Relaxed structures from a DFT study of interstitial C in BeO (P63mc)

They can include metastable forms and reference structures, such as a clean host or a free molecule. Learned potentials proposed many of the starting structures, and made any amorphous part.

A periodic cell (Be52CO52, charge +2), relaxed in r2SCAN with forces of up to 0.12 eV/Å left:
105
Lattice="6.7271 6.991 0 -2.6908 9.3213 0 4.0363 2.3303 8.741" pbc="T T T"
Be -1.338 8.506 0.002
Be 1.34 8.539 -0.001
Be 0.042 10.882 0.003
Be 2.699 10.878 0.003
Be 1.349 13.202 0.002
Be 4.023 13.212 0.004
O 6.219 8.83 1.42
C 7.191 8.283 1.633
O 1.338 3.865 1.659
O 4.032 3.877 1.664
O 0.017 6.18 1.657
O 2.699 6.207 1.662
O 5.369 6.235 1.663
O -1.289 8.447 1.668
O 1.327 8.535 1.662
O 3.935 8.539 1.664
O 0.123 10.867 1.671
O 2.721 10.888 1.661
O 5.347 10.965 1.664
O 4.012 13.233 1.662
Be 2.72 3.098 2.213
Be 4.016 5.388 2.195
Be 1.377 5.457 2.188
Be 0.044 7.685 2.204
Be 2.618 7.759 2.199
Be 1.447 10.087 2.199
Be 4.022 10.121 2.205
Be 2.691 12.435 2.198
Be 5.34 12.501 2.197
Be 4.036 14.751 2.208
Be 5 7.604 2.315
Be -0.931 9.858 2.33
Be 6.689 10.518 2.318
O 1.348 5.429 3.832
O 0.012 7.754 3.847
O 2.69 7.762 3.843
O 5.371 7.764 3.825
O 1.365 10.087 3.843
O 4.04 10.097 3.845
O 6.725 10.109 3.825
O 5.381 12.433 3.846
O 4.042 14.761 3.845
O 2.702 3.103 3.868
O 4.041 5.429 3.857
O 8.116 7.74 3.867
O 2.686 12.43 3.867
Be 1.359 3.895 4.388
Be 4.044 3.882 4.38
Be 2.682 6.218 4.375
Be 5.399 6.198 4.39
Be 1.349 8.537 4.396
Be 6.736 8.54 4.378
Be 4.015 8.559 4.407
Be 0.041 10.87 4.402
Be 2.697 10.869 4.383
Be 5.354 10.887 4.407
Be 4.041 13.207 4.38
Be 6.731 13.199 4.391
Be 5.391 15.493 4.416
O 2.675 6.229 6.011
O 5.399 6.228 6.012
O 1.343 8.547 6.034
O 4.038 8.541 6.031
O 6.734 8.547 6.006
O 9.414 8.525 6.02
O 2.696 10.866 6.032
O 5.375 10.876 6.03
O 8.052 10.876 6.009
O 4.046 13.203 6.03
O 6.733 13.203 6.03
O 5.382 15.522 6.038
O 4.036 3.885 6.143
Be 4.035 5.554 6.498
Be 9.319 10.042 6.504
Be 2.767 12.384 6.505
Be 8.065 7.746 6.565
Be 2.68 7.784 6.565
Be 5.393 7.781 6.56
Be 1.344 10.088 6.567
Be 4.043 10.085 6.567
Be 6.708 10.096 6.56
Be 5.401 12.428 6.567
Be 8.066 12.433 6.561
Be 4.045 14.757 6.57
Be 6.731 14.754 6.573
Be 4 3.906 7.966
O 4.03 5.483 8.14
O 9.374 10.082 8.141
O 6.723 5.429 8.22
O 2.682 7.784 8.211
O 5.385 7.765 8.209
O 8.069 7.763 8.214
O 4.037 10.095 8.208
O 6.715 10.091 8.205
O 2.681 12.434 8.234
O 5.389 12.422 8.212
O 8.081 12.425 8.215
O 6.726 14.755 8.219
O 8.069 17.101 8.218
Be 5.386 6.217 8.718
Be 4.038 8.539 8.736
Be 6.726 8.541 8.737
Be 9.408 8.54 8.722
Be 8.037 10.876 8.724
Be 9.402 13.237 8.725

A periodic cell (Be52CO52, charge +4), relaxed in r2SCAN with forces of up to 0.23 eV/Å left:
105
Lattice="6.7271 6.991 0 -2.6908 9.3213 0 4.0363 2.3303 8.741" pbc="T T T"
Be 1.354 3.88 0.02
Be 0.007 6.185 0.02
Be 2.686 6.204 0.014
Be 1.327 8.542 0.021
Be 2.701 10.886 0.009
Be 5.386 10.879 0.004
Be 1.349 13.197 0.015
Be -1.208 10.01 1.324
Be 5.273 7.693 1.365
O 5.387 6.157 1.596
O -1.343 8.473 1.57
O 4.024 8.557 1.614
O 0.034 10.883 1.594
O 4.028 13.174 1.642
O 1.341 3.866 1.677
O 4.027 3.874 1.669
O 0.006 6.199 1.664
O 2.707 6.212 1.658
O 1.336 8.542 1.658
O 2.697 10.865 1.664
O 5.395 10.859 1.667
O 6.759 8.336 1.944
Be 4.039 14.694 2.144
Be 2.695 3.102 2.183
Be 4.03 5.423 2.183
Be 1.367 5.467 2.193
Be 0.011 7.75 2.178
Be 2.683 7.761 2.173
Be 1.354 10.085 2.177
Be 4.035 10.099 2.181
Be 2.68 12.414 2.181
Be 5.373 12.451 2.181
Be 6.728 10.352 2.277
C 6.81 7.911 3.17
O 1.364 5.454 3.846
O -0.021 7.772 3.829
O 2.694 7.782 3.826
O 5.695 7.782 3.83
O 7.904 7.751 3.796
O 1.32 10.102 3.84
O 4.036 10.102 3.845
O 5.372 12.445 3.837
O 4.038 14.724 3.825
O 2.688 3.116 3.871
O 4.062 5.446 3.864
O 6.717 10.182 3.892
O 2.672 12.429 3.871
Be 4.043 3.893 4.351
Be 1.381 3.955 4.417
Be 5.41 6.063 4.432
Be 2.696 6.234 4.375
Be 1.306 8.535 4.368
Be 3.807 8.669 4.435
Be 2.674 10.888 4.366
Be 0.13 10.958 4.407
Be 5.321 10.965 4.403
Be 4.033 13.175 4.371
Be 6.738 13.2 4.374
Be 5.377 15.35 4.437
Be 6.527 8.942 4.766
O 2.696 6.224 6.014
O 5.393 6.221 6.018
O 1.345 8.532 6.005
O 4.056 8.537 5.989
O 9.391 8.532 6.007
O 2.695 10.86 6.026
O 5.385 10.875 6.029
O 4.036 13.199 6.036
O 6.731 13.206 6.013
O 5.375 15.53 6.012
O 8.071 10.88 6.064
O 4.034 3.854 6.219
O 6.713 8.588 6.169
Be 4.029 5.529 6.543
Be 1.348 10.055 6.53
Be 9.34 10.05 6.531
Be 2.767 12.373 6.503
Be 8.064 7.732 6.586
Be 2.676 7.762 6.568
Be 5.359 7.751 6.629
Be 4.056 10.087 6.567
Be 5.409 12.438 6.56
Be 8.075 12.466 6.561
Be 6.734 14.744 6.567
Be 4.044 14.76 6.574
Be 6.715 10.172 6.674
Be 4.048 3.904 8.064
O 4.044 5.447 8.203
O 6.729 5.45 8.198
O 5.377 7.747 8.236
O 8.068 7.744 8.202
O 2.7 7.754 8.206
O 4.052 10.063 8.187
O 5.406 12.42 8.196
O 8.081 12.451 8.201
O 6.716 14.749 8.208
O 8.066 17.036 8.159
O 6.715 10.115 8.251
O 9.424 10.085 8.356
O 2.704 12.408 8.352
Be 9.422 8.387 8.688
Be 2.689 10.7 8.665
Be 7.966 10.964 8.715
Be 4.171 13.278 8.682
Be 8.068 15.476 8.731

A periodic cell (Be52CO52), relaxed in r2SCAN with forces of up to 0.21 eV/Å left:
105
Lattice="6.7271 6.991 0 -2.6908 9.3213 0 4.0363 2.3303 8.741" pbc="T T T"
Be 5.371 6.212 0
Be -1.341 8.549 0.004
Be 1.35 8.55 0.003
Be 4.057 8.55 0.015
Be -0.02 10.866 0.021
Be 2.693 10.873 0.004
Be 1.335 13.194 0.005
Be 4.028 13.219 0.01
O 6.727 9.086 1.168
O 1.389 3.976 1.644
O 5.316 6.111 1.65
O 0.013 6.211 1.647
O 5.347 10.976 1.643
O 4.016 3.844 1.655
O 2.699 6.234 1.655
O -1.297 8.452 1.653
O 1.348 8.542 1.657
O 4.023 8.537 1.669
O 0.019 10.844 1.678
O 2.702 10.867 1.653
O 4.018 13.213 1.657
C 6.729 8.09 1.996
Be 2.676 3.083 2.184
Be 3.999 5.377 2.184
Be 1.369 5.48 2.182
Be 0.03 7.727 2.191
Be 2.68 7.782 2.187
Be 1.375 10.096 2.191
Be 4.054 10.1 2.185
Be 6.731 10.353 2.151
Be 2.687 12.419 2.183
Be 5.36 12.481 2.186
Be 4.027 14.75 2.19
Be 5.201 7.601 2.321
Be -1.166 9.939 2.352
O 2.688 3.085 3.841
O 1.34 5.428 3.83
O 4.022 5.415 3.841
O 0.011 7.746 3.849
O 2.678 7.771 3.837
O 1.364 10.092 3.845
O 4.044 10.091 3.839
O 6.73 10.069 3.777
O 2.691 12.422 3.837
O 5.385 12.426 3.84
O 4.042 14.756 3.842
O 5.308 7.725 3.951
O 8.153 7.71 3.976
Be 1.351 3.87 4.358
Be 4.03 3.868 4.364
Be 2.675 6.218 4.355
Be 5.381 6.183 4.396
Be 1.342 8.541 4.382
Be 4.008 8.545 4.411
Be 6.732 8.499 4.379
Be 0.034 10.863 4.421
Be 2.702 10.868 4.37
Be 5.38 10.864 4.364
Be 4.037 13.2 4.369
Be 6.731 13.192 4.38
Be 5.397 15.492 4.43
O 4.033 3.889 6.017
O 2.664 6.236 5.98
O 5.406 6.212 6.009
O 9.436 8.546 6.05
O 1.335 8.55 6.03
O 4.021 8.554 6.044
O 6.734 8.552 6.028
O 2.697 10.871 6.016
O 5.389 10.872 6.013
O 8.066 10.874 6.002
O 4.042 13.199 6.015
O 6.727 13.2 6.027
O 5.383 15.509 6.062
Be 2.673 3.099 6.536
Be 4.029 5.498 6.462
Be 5.385 7.776 6.548
Be 2.707 12.417 6.529
Be 8.072 12.428 6.548
Be 2.678 7.78 6.559
Be 8.076 7.759 6.561
Be 1.353 10.099 6.573
Be 4.041 10.102 6.562
Be 6.73 10.1 6.562
Be 5.384 12.426 6.561
Be 4.034 14.744 6.572
Be 6.73 14.751 6.577
O 4.029 5.58 8.031
O 6.712 5.428 8.218
O 2.677 7.805 8.201
O 5.393 7.8 8.195
O 8.065 7.761 8.208
O 4.044 10.113 8.203
O 6.737 10.111 8.21
O 9.413 10.102 8.171
O 2.69 12.429 8.167
O 5.38 12.43 8.211
O 8.082 12.433 8.204
O 6.727 14.757 8.22
O 8.072 17.101 8.219
Be 4.031 4.004 8.421
Be 5.382 6.249 8.706
Be 4.039 8.56 8.731
Be 6.733 8.558 8.739
Be 9.413 13.246 8.708

A periodic cell (Be52CO52, atomic moments summing to 1.5 μB), relaxed in r2SCAN with forces of up to 0.17 eV/Å left:
105
Lattice="6.7271 6.991 0 -2.6908 9.3213 0 4.0363 2.3303 8.741" pbc="T T T"
Be 5.373 6.219 0.006
Be -1.342 8.552 0.015
Be 4.051 8.551 0.006
Be -0.015 10.867 0.015
Be 2.693 10.876 0.006
Be 1.337 13.2 0.001
Be 4.027 13.224 0.013
O 6.726 9.109 1.186
O 1.395 3.97 1.637
O 0.02 6.196 1.643
O 5.336 10.976 1.641
O 4.012 3.835 1.653
O 5.305 6.104 1.657
O 2.7 6.232 1.651
O -1.275 8.427 1.661
O 1.356 8.538 1.653
O 4.037 8.533 1.667
O 0.005 10.833 1.675
O 2.699 10.865 1.655
O 4.014 13.217 1.659
C 6.733 8.135 2.024
Be 2.671 3.077 2.189
Be 3.989 5.365 2.19
Be 1.373 5.474 2.186
Be 0.047 7.708 2.197
Be 2.683 7.778 2.189
Be 1.376 10.09 2.193
Be 4.053 10.101 2.191
Be 6.726 10.359 2.168
Be 2.685 12.419 2.187
Be 5.358 12.484 2.189
Be 4.029 14.758 2.191
Be 5.168 7.566 2.334
Be -1.133 9.88 2.347
O 2.682 3.082 3.842
O 1.344 5.433 3.833
O 4.014 5.405 3.845
O 2.675 7.771 3.837
O 1.368 10.089 3.844
O 4.046 10.093 3.84
O 6.726 10.122 3.799
O 2.69 12.42 3.84
O 5.38 12.436 3.841
O 4.039 14.756 3.843
O 0.017 7.738 3.852
O 5.282 7.705 3.941
O 8.172 7.69 3.957
Be 6.73 8.506 4.264
Be 1.347 3.879 4.366
Be 4.026 3.861 4.369
Be 2.675 6.218 4.357
Be 5.373 6.171 4.398
Be 1.341 8.54 4.386
Be 4 8.548 4.412
Be 0.039 10.862 4.417
Be 2.703 10.868 4.373
Be 5.38 10.877 4.373
Be 4.035 13.202 4.372
Be 6.732 13.19 4.385
Be 5.399 15.48 4.43
O 4.034 3.89 6.021
O 2.664 6.241 5.984
O 5.407 6.212 6.01
O 9.433 8.548 6.047
O 1.336 8.556 6.033
O 4.021 8.557 6.043
O 6.735 8.553 5.982
O 2.694 10.872 6.02
O 5.385 10.877 6.019
O 8.071 10.88 6.009
O 4.04 13.2 6.018
O 6.727 13.201 6.033
O 5.383 15.509 6.061
Be 2.675 3.103 6.539
Be 4.029 5.498 6.464
Be 5.395 7.783 6.527
Be 8.066 7.766 6.544
Be 6.731 10.093 6.542
Be 2.705 12.419 6.533
Be 2.679 7.784 6.561
Be 1.35 10.104 6.577
Be 4.04 10.105 6.564
Be 5.384 12.426 6.564
Be 8.073 12.43 6.552
Be 4.034 14.746 6.572
Be 6.732 14.753 6.577
O 4.029 5.583 8.039
O 6.715 5.43 8.218
O 2.677 7.807 8.203
O 5.397 7.803 8.183
O 8.066 7.766 8.2
O 4.043 10.115 8.205
O 6.739 10.11 8.201
O 9.414 10.108 8.18
O 2.691 12.434 8.177
O 5.38 12.434 8.215
O 8.08 12.436 8.208
O 6.728 14.759 8.221
O 8.071 17.106 8.225
Be 4.035 3.997 8.431
Be 5.385 6.258 8.702
Be 4.042 8.561 8.728
Be 6.735 8.56 8.733
Be 5.389 10.879 8.739
Be 9.411 13.253 8.71

A periodic cell (Be52CO52, charge -2), relaxed in r2SCAN with forces of up to 0.27 eV/Å left:
105
Lattice="6.7271 6.991 0 -2.6908 9.3213 0 4.0363 2.3303 8.741" pbc="T T T"
Be 1.304 3.863 0.005
Be 0.004 6.199 0.02
Be 2.693 6.205 0.005
Be 5.374 6.204 0.028
Be -1.342 8.539 0.032
Be 1.355 8.53 0.023
Be 4.068 8.527 0.032
Be 5.424 10.845 0.025
Be -0.024 10.852 0.031
Be 2.709 10.853 0.03
Be 1.329 13.182 0.026
Be 4.036 13.202 0.035
O -0.04 2.178 0.938
O 4.02 3.826 1.674
O 1.397 3.934 1.686
O 5.31 6.105 1.661
O 0.012 6.186 1.675
O 2.69 6.21 1.678
O -1.276 8.432 1.658
O 1.348 8.522 1.676
O 4.005 8.525 1.669
O 0.049 10.828 1.664
O 2.705 10.854 1.674
O 5.326 10.957 1.698
O 4.019 13.207 1.675
C 6.735 8.346 2.087
Be 2.651 3.056 2.203
Be 1.355 5.427 2.205
Be 4.007 5.375 2.194
Be 0.021 7.714 2.209
Be 2.69 7.762 2.195
Be 1.37 10.078 2.201
Be 4.079 10.076 2.212
Be 6.729 10.103 2.182
Be 2.692 12.41 2.198
Be 5.365 12.445 2.22
Be 4.033 14.789 2.188
Be 5.292 7.656 2.289
Be -1.248 9.977 2.285
Be 6.721 8.597 3.733
O 2.673 7.772 3.848
O 4.04 14.752 3.846
O 2.68 3.073 3.864
O 1.351 5.446 3.854
O 4.018 5.396 3.856
O 0.015 7.733 3.872
O 5.26 7.691 3.941
O 1.367 10.081 3.856
O 4.048 10.086 3.872
O 2.693 12.408 3.853
O 5.369 12.449 3.876
O 8.178 7.67 3.951
O 6.721 10.229 3.954
Be 4.022 3.85 4.366
Be 1.337 3.889 4.407
Be 2.674 6.223 4.354
Be 5.394 6.204 4.388
Be 1.341 8.531 4.393
Be 4.027 8.528 4.425
Be 0.002 10.838 4.416
Be 2.703 10.847 4.38
Be 5.385 10.884 4.424
Be 4.037 13.211 4.375
Be 6.732 13.187 4.399
Be 5.388 15.508 4.431
O 4.04 3.867 6.013
O 2.658 6.24 5.969
O 5.43 6.203 5.989
O 1.336 8.537 6.049
O 9.434 8.523 6.048
O 2.693 10.849 6.025
O 8.087 10.884 6.047
O 4.043 13.194 6.023
O 4.021 8.537 6.068
O 5.363 10.878 6.075
O 6.73 13.19 6.055
O 5.386 15.49 6.074
O 6.739 8.543 6.166
Be 4.042 5.508 6.416
Be 2.663 3.072 6.536
Be 2.719 12.396 6.524
Be 2.687 7.763 6.589
Be 5.425 7.774 6.556
Be 8.042 7.762 6.562
Be 1.343 10.087 6.585
Be 4.041 10.08 6.59
Be 6.732 10.061 6.563
Be 5.384 12.416 6.589
Be 8.087 12.421 6.575
Be 4.031 14.743 6.582
Be 6.726 14.744 6.596
O 4.031 5.625 7.928
O 9.393 10.054 8.143
O 2.719 12.389 8.139
O 6.71 5.411 8.227
O 8.075 7.733 8.24
O 2.674 7.783 8.232
O 5.384 7.773 8.24
O 4.045 10.088 8.226
O 6.733 10.105 8.244
O 5.391 12.419 8.231
O 8.094 12.418 8.225
O 6.729 14.738 8.242
O 8.075 17.081 8.229
Be 4.036 3.959 8.354

A periodic cell (Be52CO52, charge -1, atomic moments summing to 0.7 μB), relaxed in r2SCAN with forces of up to 0.18 eV/Å left:
105
Lattice="6.7271 6.991 0 -2.6908 9.3213 0 4.0363 2.3303 8.741" pbc="T T T"
Be 5.371 6.221 0.016
Be 1.356 8.548 0.005
Be 4.057 8.549 0.017
Be -1.34 8.556 0.021
Be -0.027 10.867 0.025
Be 2.697 10.872 0.009
Be 1.332 13.201 0.009
Be 4.029 13.223 0.019
O 0.019 2.138 1.115
O 1.405 3.986 1.649
O 5.331 10.984 1.645
O 4.019 3.843 1.66
O 5.308 6.116 1.658
O 0.015 6.208 1.654
O 2.697 6.238 1.66
O -1.282 8.446 1.659
O 1.348 8.542 1.66
O 4.008 8.543 1.665
O 0.032 10.844 1.672
O 2.702 10.869 1.658
O 4.018 13.221 1.663
C 6.728 8.17 2.086
Be 6.73 10.311 2.114
Be 2.669 3.08 2.185
Be 4.002 5.383 2.187
Be 1.369 5.476 2.188
Be 0.028 7.728 2.199
Be 2.681 7.782 2.191
Be 1.374 10.094 2.196
Be 4.059 10.098 2.188
Be 2.689 12.423 2.187
Be 5.36 12.48 2.193
Be 4.028 14.78 2.19
Be 5.214 7.632 2.319
Be -1.18 9.953 2.341
O 2.683 3.076 3.844
O 1.343 5.431 3.836
O 4.01 5.396 3.845
O 2.668 7.769 3.843
O 1.376 10.088 3.85
O 4.047 10.089 3.844
O 6.728 10.139 3.782
O 2.692 12.418 3.841
O 5.379 12.434 3.848
O 4.04 14.757 3.847
O 0.017 7.731 3.859
Be 6.731 8.468 3.918
O 5.245 7.682 3.962
O 5.519 16.989 3.982
Be 1.339 3.866 4.365
Be 4.022 3.858 4.368
Be 2.672 6.216 4.356
Be 5.37 6.177 4.402
Be 1.34 8.537 4.387
Be 4.006 8.537 4.423
Be 0.036 10.853 4.429
Be 2.708 10.862 4.374
Be 5.391 10.862 4.372
Be 4.037 13.204 4.371
Be 6.733 13.187 4.386
Be 5.403 15.487 4.439
O 4.034 3.884 6.016
O 2.661 6.239 5.979
O 5.411 6.203 6.009
O 1.332 8.552 6.038
O 2.697 10.868 6.02
O 5.384 10.874 6.022
O 8.073 10.876 6.009
O 4.042 13.196 6.017
O 6.726 13.196 6.036
O 6.737 8.549 6.067
O 9.44 8.544 6.055
O 4.015 8.555 6.054
O 5.384 15.497 6.071
Be 2.671 3.095 6.543
Be 4.032 5.5 6.456
Be 5.415 7.787 6.529
Be 8.048 7.772 6.544
Be 6.732 10.066 6.544
Be 2.707 12.414 6.535
Be 2.679 7.781 6.568
Be 1.349 10.103 6.584
Be 4.044 10.099 6.569
Be 5.384 12.419 6.568
Be 8.073 12.423 6.551
Be 4.032 14.745 6.576
Be 6.727 14.751 6.585
O 4.023 5.599 8.005
O 6.711 5.427 8.22
O 2.674 7.807 8.208
O 5.389 7.799 8.205
O 8.07 7.758 8.217
O 4.047 10.111 8.209
O 6.737 10.114 8.218
O 9.406 10.099 8.17
O 2.697 12.422 8.161
O 5.383 12.433 8.218
O 8.083 12.434 8.205
O 6.726 14.757 8.228
O 8.074 17.102 8.229
Be 4.031 4.004 8.45
Be 5.371 6.244 8.712
Be 4.042 8.557 8.736
Be 6.733 8.556 8.732
Be 9.421 13.238 8.716

A periodic cell (Be52CO52, charge +1, atomic moments summing to 0.8 μB), relaxed in r2SCAN:
105
Lattice="6.7271 6.991 0 -2.6908 9.3213 0 4.0363 2.3303 8.741" pbc="T T T"
Be 4.044 8.553 0.002
Be -0.005 10.869 0.004
Be 2.694 10.876 0
Be 1.34 13.196 -0.001
Be 4.027 13.215 0.002
O 6.73 9.031 1.229
O 1.376 3.955 1.644
O 0.012 6.204 1.647
O -1.301 8.463 1.649
O 5.357 10.953 1.643
O 4.018 3.845 1.653
O 5.33 6.134 1.651
O 2.703 6.231 1.656
O 1.344 8.544 1.655
O 4.034 8.53 1.672
O 0.004 10.84 1.676
O 2.703 10.866 1.653
O 4.018 13.211 1.654
C 6.73 8.078 1.973
Be 2.683 3.088 2.193
Be 3.994 5.368 2.186
Be 1.373 5.482 2.183
Be 0.039 7.712 2.192
Be 2.663 7.78 2.188
Be 1.387 10.096 2.192
Be 4.045 10.105 2.192
Be 6.728 10.419 2.215
Be 2.687 12.418 2.187
Be 5.356 12.481 2.185
Be 4.03 14.732 2.195
Be 5.115 7.559 2.346
Be -1.081 9.881 2.359
O 2.688 3.093 3.844
O 1.341 5.431 3.829
O 4.027 5.423 3.84
O 0.006 7.755 3.843
O 2.684 7.771 3.834
O 1.357 10.093 3.841
O 4.043 10.095 3.838
O 6.728 10.082 3.791
O 2.691 12.425 3.841
O 5.385 12.427 3.835
O 4.039 14.758 3.839
O 5.324 7.739 3.922
O 8.131 7.728 3.936
Be 1.357 3.883 4.373
Be 4.035 3.873 4.368
Be 2.676 6.22 4.361
Be 5.385 6.18 4.402
Be 1.343 8.542 4.384
Be 6.73 8.523 4.403
Be 4.002 8.558 4.415
Be 0.037 10.875 4.417
Be 2.698 10.871 4.371
Be 5.369 10.877 4.381
Be 4.038 13.199 4.371
Be 6.73 13.197 4.382
Be 5.39 15.49 4.428
O 4.034 3.891 6.032
O 2.67 6.236 5.989
O 5.402 6.22 6.011
O 9.427 8.545 6.041
O 1.336 8.552 6.027
O 4.026 8.554 6.039
O 6.732 8.554 6.026
O 2.694 10.871 6.016
O 5.387 10.875 6.018
O 8.067 10.877 6.008
O 4.043 13.204 6.015
O 6.727 13.204 6.027
O 5.381 15.518 6.05
Be 2.665 3.097 6.526
Be 4.029 5.503 6.47
Be 2.718 12.413 6.517
Be 8.07 12.434 6.548
Be 2.678 7.784 6.556
Be 5.383 7.78 6.553
Be 8.074 7.759 6.563
Be 1.351 10.098 6.566
Be 4.041 10.103 6.561
Be 6.728 10.105 6.563
Be 5.387 12.429 6.56
Be 4.036 14.749 6.569
Be 6.73 14.754 6.572
O 4.031 5.548 8.065
O 6.714 5.431 8.218
O 2.68 7.799 8.201
O 5.392 7.795 8.198
O 8.066 7.765 8.208
O 4.044 10.111 8.203
O 6.739 10.11 8.211
O 9.416 10.105 8.177
O 2.69 12.432 8.173
O 5.38 12.432 8.213
O 8.083 12.433 8.207
O 6.727 14.758 8.217
O 8.071 17.101 8.216
Be 4.036 3.971 8.335
Be 5.389 6.254 8.702
Be 9.407 8.535 8.726
Be 4.038 8.558 8.728
Be 6.732 8.558 8.737
Be 2.698 10.867 8.726
Be 5.387 10.88 8.737
Be 9.407 13.251 8.703

A periodic cell (Be52CO52, charge +3, atomic moments summing to 0.7 μB), relaxed in r2SCAN with forces of up to 0.14 eV/Å left:
105
Lattice="6.7271 6.991 0 -2.6908 9.3213 0 4.0363 2.3303 8.741" pbc="T T T"
Be 1.352 3.884 0.026
Be 0.006 6.191 0.019
Be 2.682 6.209 0.016
Be 1.328 8.544 0.016
Be 2.699 10.89 0.012
Be 5.385 10.883 0.013
Be 1.349 13.2 0.019
Be 4.036 13.16 0
Be 5.298 7.728 1.375
Be -1.257 10.052 1.353
O 5.377 6.173 1.587
O -1.341 8.497 1.571
O 4.018 8.563 1.603
O 0.025 10.888 1.603
O 1.336 3.863 1.678
O 4.029 3.879 1.672
O 0.003 6.206 1.663
O 2.7 6.213 1.661
O 1.336 8.543 1.657
O 2.697 10.871 1.664
O 5.401 10.854 1.667
O 4.034 13.184 1.651
O 6.736 8.433 1.941
Be 2.689 3.11 2.188
Be 4.029 5.431 2.187
Be 1.352 5.452 2.192
Be 0.006 7.758 2.182
Be 2.686 7.764 2.176
Be 1.351 10.088 2.178
Be 4.042 10.105 2.187
Be 2.687 12.421 2.189
Be 5.382 12.435 2.193
Be 4.039 14.727 2.171
Be 6.73 10.212 2.273
C 6.745 7.686 3.104
O 1.359 5.461 3.844
O -0.017 7.782 3.831
O 2.714 7.783 3.824
O 1.312 10.102 3.834
O 4.04 10.102 3.841
O 5.378 12.436 3.845
O 4.039 14.715 3.848
O 2.687 3.118 3.869
O 4.058 5.442 3.865
O 5.612 7.774 3.894
O 7.868 7.786 3.903
O 6.731 10.162 3.908
O 2.675 12.425 3.873
Be 4.042 3.889 4.347
Be 1.362 3.952 4.403
Be 5.405 6.119 4.425
Be 2.696 6.236 4.37
Be 1.328 8.538 4.366
Be 3.939 8.618 4.388
Be 0.063 10.928 4.373
Be 2.679 10.873 4.362
Be 5.357 10.927 4.401
Be 4.04 13.177 4.376
Be 6.731 13.21 4.373
Be 5.378 15.421 4.43
Be 6.715 8.803 4.679
O 2.697 6.228 6.014
O 5.39 6.222 6.03
O 1.347 8.535 6.007
O 4.056 8.535 5.994
O 9.389 8.534 6.007
O 2.693 10.861 6.026
O 5.377 10.885 6.036
O 4.035 13.198 6.043
O 6.729 13.211 6.018
O 5.378 15.529 6.03
O 8.071 10.886 6.06
O 4.033 3.859 6.215
O 6.722 8.588 6.162
Be 4.031 5.535 6.542
Be 1.345 10.062 6.524
Be 9.339 10.054 6.515
Be 2.764 12.374 6.498
Be 8.062 7.736 6.593
Be 2.686 7.773 6.56
Be 5.369 7.767 6.614
Be 4.056 10.081 6.555
Be 6.703 10.155 6.638
Be 5.405 12.435 6.559
Be 8.075 12.467 6.556
Be 4.04 14.762 6.572
Be 6.735 14.75 6.567
Be 4.04 3.908 8.063
O 4.042 5.452 8.202
O 6.73 5.45 8.204
O 8.066 7.748 8.209
O 2.698 7.76 8.209
O 5.378 7.752 8.236
O 4.048 10.071 8.187
O 6.71 10.114 8.238
O 5.403 12.427 8.201
O 8.078 12.456 8.199
O 6.72 14.755 8.214
O 8.066 17.048 8.159
O 9.416 10.09 8.34
O 2.698 12.418 8.34
Be 9.419 8.402 8.691
Be 2.691 10.723 8.673
Be 7.962 10.961 8.705
Be 4.157 13.273 8.69

A periodic cell (Be52CO52, charge +4), relaxed in r2SCAN with forces of up to 0.22 eV/Å left:
105
Lattice="6.7271 6.991 0 -2.6908 9.3213 0 4.0363 2.3303 8.741" pbc="T T T"
Be 0.049 1.45 0.031
Be 5.435 6.229 0.001
Be 2.829 6.255 0.03
Be -1.332 8.541 0
Be 4.058 8.534 0
Be 1.39 8.562 0.003
Be 0.003 10.781 0.038
Be 2.681 10.89 0.007
Be 4.023 13.232 0.013
Be 1.441 13.28 0.038
Be -0.042 4.7 1.176
O 1.325 3.916 1.39
O 4.043 3.887 1.649
O 0.045 6.147 1.623
O 2.749 6.249 1.649
O 6.748 8.507 1.649
O 0.018 10.881 1.649
O 5.474 10.899 1.625
O 5.404 6.213 1.654
O -1.306 8.534 1.651
O 1.373 8.546 1.653
O 4.073 8.571 1.65
O 2.719 10.884 1.653
O 4.035 13.221 1.662
Be 2.828 3.037 2.227
Be 4.087 5.44 2.208
Be 5.378 7.733 2.195
Be 2.738 7.82 2.204
Be 0.029 7.861 2.22
Be -1.31 10.074 2.216
Be 1.379 10.096 2.207
Be 3.983 10.075 2.217
Be 2.699 12.429 2.209
Be 4.055 14.788 2.195
Be 1.502 5.665 2.314
Be 6.621 9.877 2.312
Be 5.236 12.536 2.343
O 2.7 3.115 3.806
O 1.38 5.445 3.834
O 4.057 5.441 3.839
O 0.03 7.761 3.829
O 2.724 7.778 3.845
O 5.411 7.777 3.833
O 8.101 7.765 3.841
O 1.372 10.1 3.837
O 4.072 10.111 3.828
O 6.755 10.094 3.828
O 2.708 12.436 3.841
O 4.066 14.759 3.835
O 5.393 12.443 3.87
Be 5.413 6.217 4.318
Be 1.377 3.877 4.383
Be 4.059 3.883 4.367
Be 2.74 6.237 4.388
Be 6.767 8.519 4.392
Be 1.374 8.556 4.385
Be 4.067 8.557 4.364
Be 0.029 10.867 4.383
Be 2.707 10.883 4.38
Be 5.397 10.883 4.405
Be 4.028 13.22 4.403
Be 6.745 13.226 4.408
Be 5.412 15.538 4.372
O 4.062 3.896 6.026
O 5.41 6.216 5.972
O 1.376 8.541 6.039
O 4.076 8.543 6.044
O 6.748 8.538 6.034
O 9.446 8.552 6.025
O 2.718 10.882 6.021
O 5.412 10.885 6.025
O 8.097 10.873 6.011
O 4.05 13.226 6.045
O 6.752 13.213 6.029
O 5.402 15.538 6.035
O 2.73 6.212 6.05
Be 4.087 5.436 6.404
Be 5.419 7.751 6.41
Be 4.058 14.773 6.417
Be 2.715 3.109 6.548
Be 2.713 7.779 6.505
Be 8.115 7.777 6.547
Be 1.374 10.104 6.549
Be 4.064 10.13 6.519
Be 6.752 10.101 6.548
Be 2.712 12.422 6.549
Be 8.074 12.413 6.522
Be 5.404 12.439 6.556
Be 6.751 14.763 6.555
O 4.255 5.541 8.243
O 6.585 5.539 8.249
O 5.416 7.557 8.242
O 8.116 7.781 8.216
O 4.08 10.12 8.191
O 6.744 10.076 8.209
O 9.461 10.134 8.212
O 2.715 12.422 8.216
O 8.074 12.414 8.189
O 5.387 12.456 8.218
O 6.728 14.769 8.221
O 8.107 17.083 8.214
O 2.749 7.746 8.25
C 5.459 6.19 8.646
Be 3.998 8.671 8.613
Be 9.301 13.197 8.612
